Formula, Symmetry, System, experiment, Theory, Atomic volume [Å³/atom]
Pt4TaMg2Si3, "P-4m2, No. 115", -, -, PET-OMat-S (machine-learned potential), 17.3
BiIn3Te2, "I4/mmm, No. 139", -, -, optB88-vdW, 31.8
ZrNbC2, P-3m1, -, -, PET-OMat-S (machine-learned potential), 12.2
Au6PNbS8, "P-4m2, No. 115", -, -, r²SCAN, 28.3
In4Ga3As4Sb3, "R3m, No. 160", biaxially strained by +2% in the (0001) plane, -, SOGGA11, 29.7
CdZn3SnO6, R3m, -, -, SevenNet-0 (machine-learned potential), 13.2
Ba2MnO3, P-3m1, -, Ba2MnO3 (Cc): volume = 17.88 Å³/atom (diffraction), HSE06, 17.2
ordered PbS0.2Te0.8, "R-3m, No. 166", biaxially strained by +2.25% in the (11-20) plane, -, PBEsol, 32.6
In3CuAu3Pd2, "P-62m, No. 189", at 5 gigapascals, -, vdW-DF3-opt1, 16.6
GaNiTi4N2, "P-6m2, No. 187", -1.5% [1-100] uniaxial strain, -, PET-OMat-S (machine-learned potential), 12.4
SO2, "Cc, No. 9", -, "SO2 (Aea2): volume = 18.45 Å³/atom (143 K, diffraction)", rev-vdW-DF2, 18.3
Mn2U, "Imma, No. 74", -, volume = 15.13 Å³/atom (diffraction), r²SCAN, 13.9
Ni2Cu7, P-31m, -, -, HSE06, 11.5
SrCaS4, C2/m, -, -, PBEsol, 24.1
CoSe2, C2/m, at 9 GPa, CoSe2 (Pa-3) at ambient pressure: volume = 16.76 Å³/atom (diffraction), HSE06, 15.7
Ti2WRu4Co, C2/m, -, -, PBEsol, 13.7